[r2SCAN+rVV10] Ce3Al (space group P63/mmc): energy required to separate the solid into free neutral atoms = 4.38 eV atom⁻¹
[DD-r2SCANH with spin-orbit coupling] AgBiP2S6 (space group P-1), on the r2SCAN+rVV10 structure: calculated minimum direct energy gap = 1.96 eV; vs measured: band gap 1.7 eV (powder, 295 K, diffuse reflectance)
[PBE+D3] Li2In2SiSe6 (space group Cc, no. 9): formation energy = -0.74 eV atom⁻¹
[r2SCAN, harmonic] rutile MgF2 (space group P42/mnm, no. 136) (remark: without LO-TO splitting): highest optical phonon frequency at Γ = 517 cm^-1; vs measured: highest zone-centre phonon 515 cm⁻¹ (polarized Raman scattering at room temperature)